| Formula | Symmetry | observed | Theory | Volume [Å³ per atom] |
|---|---|---|---|---|
| tetragonal TiMo5N6 | I4/mmm, No. 139 | - | MACE-MPA-0 (machine-learned potential) | 12.0 |
| orthorhombic Pd4Cu5 | Immm, No. 71 | - | PBEsol | 12.9 |
| rhombohedral Ni3Fe | R-3m, No. 166 | Ni3Fe (Pm-3m): volume 11.14 Å³/atom (diffraction) | r2SCAN | 10.9 |
| monoclinic SnGe4SSe4 | Cm, No. 8 | - | PBEsol | 22.3 |
| MgH2OCl2 | Pnma | - | PBEsol | 15.0 |
| orthorhombic Nb3Pd | Cmmm, No. 65 | - | CHGNet 0.3.0 (machine-learned potential) | 17.5 |
| Fr3HF2 | P-3m1 | - | PBEsol | 29.5 |
| triclinic Nb2NiS4 | P-1, No. 2 | - | PET-OMat-S (machine-learned potential) | 16.6 |